Calculated properties

- trigonal HfTi₂N₃ (P3̄m1), neutral antisite hafnium on the titanium sublattice, 24-atom cell: DFT-PBEsol D(E) averaged from about 0.4 eV below to about 0.4 eV above EF 0.347 states/eV per atom
- trigonal Cd₂MgS₃ (P3m1): DFT-PBEsol unit cell dimension a 4.086 Å, c 9.976 Å, mass per unit volume 3.975 g/cc, ⟨dNN⟩ 2.485 Å, shortest interatomic distance 2.444 Å
- tetragonal CeAgCuGe₂ (I4̄m2): DFT-PBE (remark: doubtful) D(E) averaged from about 0.2 eV below to about 0.2 eV above EF 1.294 states/eV per atom
- CoP (Pnma), (001) surface, 5.5 Å film: revPBE theoretical Eg 0.00 eV
- monoclinic ordered Ge₀.₅Si₀.₅O₂ (P2₁), neutral oxygen vacancy defect (site 3 of 4), 24-atom cell, from the pure elements: DFT-PBEsol (remark: doubtful) formation energy 5.07 eV
- TaTiRu₂, thin film exposing the (110) face, about 9 Å thick, with Ni for the outermost Ru: DFT-PBE vacuum work function 4.04 eV
- monoclinic InGaAl₂N₄ (Cm), aluminum-site magnesium (site 1 of 2), 25% Mg: revTPSS theoretical width of the largest electronic gap close to EF 1.351 eV, theoretical energy separation between the highest filled and lowest empty states 0.000 eV
- Ba2HfPbO6 (P4/mmm): DFT-r2SCAN atomic volume 15.1 Å³ per atom
- vacancy-ordered double perovskite Rb₂SnCl₆: DFT-PBE theoretical Eg^dir 2.495 eV; vs experiment: optical gap 4.42 eV (powder, diffuse reflectance)
- trigonal In₃AsSb₂ (P3m1): PET-MAD-S 1.6 (machine-learned potential) atomic volume 32.7 Å³ per atom
- cubic ordered Na₀.₇₅Li₁.₂₅O (P4̄3m): DFT-PBEsol conduction-band effective mass 0.49 m0
- rhombohedral MgGeN₂ (112̄0) (R3m), 6.4 Å film: DFT-PBE conduction band minimum below the vacuum level 4.07 eV
- Sn4SSe7 (Pm), sheet, 1 layer: DFT-HSE06 (remark: doubtful) VBM depth below vacuum 6.57 eV
- monoclinic ordered Hf₀.₅Zr₀.₅O₂ (Pc), neutral zirconium vacancy defect, 24-atom cell: DFT-PBEsol (remark: doubtful: the moment doesn't fit the electron count, so bands are partly filled on this k-mesh) theoretical width of the largest electronic gap close to EF 3.886 eV, theoretical energy separation between the highest filled and lowest empty states 0.000 eV
- alpha-Fe (110), 9.9 Å film: MACE-MPA-0 (machine-learned potential) surface energy per unit area 2.34 J m⁻²; vs experiment: Fe (δ, Im-3m): mean surface energy 2.08 J/m² (solid at melting point)
- KAlF₄, thin film exposing the (100) face, about 7 Å thick (on the ordered crystal's own axes): HSEsol theoretical Eg^dir 8.507 eV
- trigonal CoNi₂Si₆ (P3̄m1): DFT-PBE D(E) averaged from about 0.4 eV below to about 0.4 eV above EF 0.190 states/eV per atom
- fcc Ag (001), 12.4 Å film: BLYP surface energy per unit area 0.61 J m⁻²; vs experiment: Ag (Fm-3m): mean surface energy 1.14 J/m² (crystal-vapor)
- tetragonal ordered Sn₀.₅Si₀.₅O₂ (100) (P4̄2₁m), 9.1 Å film: DFT-PBE conduction band minimum below the vacuum level 5.55 eV
- tetragonal Sr₂ZnMoO₆, molybdenum-site tantalum, 1 in 4: DFT-r2SCAN highest spin moment of any atom 0.092 μB
- In2PAs (R3m), neutral P-on-In antisite (next to 3 As and 1 P), 28-atom cell: DFT-PBE average outward relaxation of the first-neighbor shell around the defect -0.127 Å, largest atomic shift in the host crystal 0.134 Å
- monoclinic TiSnSe₄ (P2/m), isolated sheet, 1 layer: DFT-PBE D(E) averaged from about 0.2 eV below to about 0.2 eV above EF 0.208 states/eV per atom
- α-SnSe, isolated sheet, 2 layers: optB88-vdW conduction band minimum below the vacuum level 3.74 eV; vs experiment: SnSe (orthorhombic (GeS-type, Pnma)): electron affinity 4.03 eV ((100) face, photoemission plus optical absorption)
- orthorhombic GaAlO₃ (100) (Pmn2₁), 9.2 Å film: PBE+D3(BJ) (remark: doubtful: the cells may differ in a second way, such as a distortion that only some of them made, so their differences needn't come from the stated change) conduction band minimum below the vacuum level 4.30 eV